With HISS, we obtain for a (101̄0) slab of Sc-Pd-Cu-Ga compound Sc₄PdCu₂Ga in R3̄m (5.3 Å slab) (remark: doubtful: it includes the strain energy of another functional's geometry) a surface energy γ of 1.56 J m-2.

Calculations on Ru_Fe (site 3 of 3) in W-Fe-Al compound W₂Fe₃Al₂ in R3m (1-in-12 replacement) with HSE yield a calculated largest Eg near the Fermi energy of 0.419 eV and a calculated energy gap between occupied and unoccupied states of 0.419 eV.

With optB88-vdW, we obtain for Br_Se (next to 1 Ag and 3 Pt) in Pt₂AgSe₄ (platinum silver selenide) in P2/m (1-in-16 replacement) (remark: doubtful: it includes the strain energy of another functional's geometry) a ΔE_sub of 0.46 eV.

Calculations on neutral V_Sr (8-fold site) in Sr₃IrO₆ (strontium iridium oxide) in P2₁/c (40-atom supercell) with r²SCAN (remark: not the ground state) yield a mean outward relaxation of the nearest neighbours around the defect of 0.282 Å and a maximum host-atom displacement of 0.923 Å.

Calculations on P substituting for S (site 3 of 3) in Y3NiAlS7 in P63 (1 in 14) with r2SCAN0 yield a calculated energy gap between occupied and unoccupied states of 2.306 eV, a cell spin magnetic moment of 3 μB and a maximum spin magnetic moment on a single atom of 1.485 μB.

Calculations on 1T-TiSSe with LDA (remark: doubtful: it includes the strain energy of another functional's geometry) yield a formation energy of -1.31 eV atom⁻¹.

Calculations on BiInS₃ (bismuth indium sulfide) in Cm with rVV10 yield a calculated Eg of 0.96 eV. When BiInS3 (Pnma) is measured, the band gap is 1.3 eV (film, 500 nm, optical absorption).

With HSE, we obtain for Pt_Si in Ta₂Si (tantalum silicide) in I4/mcm (1-in-8 replacement) an electronic DOS in a window of about ±0.4 eV centered on the Fermi energy of 0.430 states/eV per atom.

With LDA, we obtain for a (100) slab of In₂AlPSb₂ in I4̄m2 (8.8 Å slab) a CBM depth below vacuum of 4.13 eV.

With LDA, we obtain for the Cr-Zn-Ir compound CrZn₃Ir₅ in Imm2 an electronic DOS in a window of about ±0.4 eV centered on the Fermi energy of 0.779 states/eV per atom, a spin polarization ratio near the Fermi energy of 18.83 % and a maximum spin magnetic moment on a single atom of 1.467 μB.

Calculations on CaPtSi (calcium platinum silicide) in Pnma with r2SCAN-L yield an electronic DOS in a window of about ±0.4 eV centered on the Fermi energy of 0.441 states/eV per atom.

With GGA-PBEsol, we obtain for Cd₂Nb₂O₇ (cadmium niobium oxide) in C2/m a formation energy of -2.15 eV atom⁻¹.

With r²SCAN, we obtain for Nb_Hf in hexagonal Laves phase HfFe₂ (1-in-12 replacement) an electronic DOS in a window of about ±0.4 eV centered on the Fermi energy of 0.551 states/eV per atom, a spin polarization ratio near the Fermi energy of -0.60 %, a cell spin magnetic moment of 42.17 μB and a maximum spin magnetic moment on a single atom of 2.325 μB.

Calculations on a slab cut parallel to the (101̄1) plane of Mg₂LaAs₂ (magnesium lanthanum arsenide) (slab thickness of about 10 Å, indexed in the ordered cell, As atoms nearest the surface replaced with P) with HISS yield a calculated Eg of 0.00 eV.

With HSE, we obtain for SrSiO3 in R-3m a formation energy of -2.94 eV atom⁻¹. In the lab, SrSiO3 (C2/c) shows a formation enthalpy of -1633.9 kJ/mol, or -3.3868 eV/atom (298 K).

Calculations on the (11-20) surface of KTlAu2Te2 in P-3m1 (11.6 Å film) with MS0 yield a CBM depth below vacuum of 3.73 eV.